DFT results

Crystal & Symmetry & measured & Theory & Result \\
\hline
barium tetraborate & R32 & - & hybrid DFT (HSE06) & theoretical least direct gap 6.26 eV \\
(NF₃)(CF₄) & Pc & - & HSE06+D3 & theoretical least direct gap 9.46 eV; density 1.85 g/cm³; energy above competing phases 1 meV/atom \\
Zn2Be11S12 & C2 & - & hybrid DFT (HSE06) & theoretical least direct gap 2.34 eV \\
tristrontium uranate & P2₁/c & - & hybrid DFT (HSE06) & theoretical least direct gap 4.17 eV \\
barium tellurite & R3̄ & BaTeO3 (P21/m): smallest direct gap = 3.8 eV (powder, diffuse reflectance), optical gap = 3.8 eV (from a Tauc plot for direct transitions, at an unstated temperature, by diffuse reflectance, on a powder) & hybrid DFT (HSE06) & theoretical least direct gap 5.46 eV; theoretical band gap with spin-orbit coupling 5.26 eV; density 4.91 g/cm³; energy above competing phases 67 meV/atom \\
Ge4SiO4Te2S4 & I-4 & - & r2SCANh & theoretical least direct gap 3.19 eV; density 2.99 g/cm³; energy above competing phases 57 meV/atom \\
HgInPSe & R3m & - & hybrid DFT (HSE06) & theoretical least direct gap 0.64 eV \\
Y₂CS & R3̄m & - & hybrid DFT (HSE06) & theoretical least direct gap 0.75 eV; density 4.87 g/cm³; energy above competing phases -45 meV/atom \\
SrLa₂Al₂O₇ & I4mm & - & hybrid DFT (HSE06) & theoretical least direct gap 4.66 eV; theoretical band gap with spin-orbit coupling 4.38 eV; density 6.21 g/cm³; energy above competing phases 9 meV/atom \\
HgAl2SiAs4 & I-42m & - & hybrid DFT (HSE06) & theoretical least direct gap 1.91 eV; theoretical band gap with spin-orbit coupling 1.79 eV \\
Hg2TiO4 & Fddd & - & r2SCAN+U & theoretical least direct gap 2.45 eV; theoretical band gap with spin-orbit coupling 2.44 eV \\
Li₂CdPO₃N & Pmn2₁ & - & hybrid DFT (HSE06) & theoretical least direct gap 3.71 eV; density 4.15 g/cm³; energy above competing phases 163 meV/atom \\
InAsSe3 & Cm & - & r2SCAN+rVV10 & theoretical least direct gap 1.07 eV \\
PdPtS₂ & Pmmm & - & hybrid DFT (HSE06) & theoretical least direct gap 1.20 eV \\
Ga₄SnSb₂Se & I4̄2m & - & hybrid DFT (HSE06) & theoretical least direct gap 0.67 eV \\
GaGe₂SbTe₆ & P1 & - & hybrid DFT (HSE06) & theoretical least direct gap 0.90 eV \\
rhombohedral potassium iodate & - & KIO3 (P1): optical gap = 4.02 eV (single crystal, 298 K, optical absorption edge) & DFT (r2SCAN) & theoretical least direct gap 2.93 eV \\
BiSb₃Te₆ & P2₁/m & BiSb3Te6 (alloy, R-3m): band gap = 0.17 eV (FTIR absorption edge) & hybrid DFT (HSE06) & theoretical least direct gap 0.92 eV \\
bismuth oxide & Fd3̄m & Bi2O3 (β, tetragonal, P-421c): band gap = 2.58 eV & DFT (r2SCAN) & theoretical least direct gap 3.21 eV \\
Na₂PdH₆ & Fm3̄m & - & HSEsol & theoretical least direct gap 4.63 eV; density 2.77 g/cm³; energy above competing phases -6 meV/atom \\
CsSn₃SiB₇N₇F₁₁ & P1 & - & hybrid DFT (HSE06) & theoretical least direct gap 5.24 eV; theoretical band gap with spin-orbit coupling 5.22 eV; density 3.05 g/cm³; energy above competing phases 28 meV/atom \\
cesium hexafluorohafnate & P3̄m1 & - & r2SCAN0 & theoretical least direct gap 10.88 eV; density 5.29 g/cm³; energy above competing phases -37 meV/atom \\
Be₃PtTe₄ & P4₂/mmc & - & hybrid DFT (HSE06) & theoretical least direct gap 2.60 eV \\
NbSb₃O₇ & P1̄ & - & r2SCANh & theoretical least direct gap 3.27 eV; theoretical band gap with spin-orbit coupling 3.24 eV; density 5.75 g/cm³; energy above competing phases 58 meV/atom \\